Simulation summary

## AgAlS2 in P3m1, (11-20) plane strained biaxially by -2.4%
DFT-HSE06 results
calculated lowest direct band-gap energy E_dir: 3.119 eV
energy difference ΔE with respect to the unstrained lattice: 11.59 meV atom⁻¹
⟨σ_∥⟩ (tension positive): -4.233 GPa
experiment: unstrained AgAlS2 (I-42d): band gap 3.13 eV (single crystal, room-temperature gap)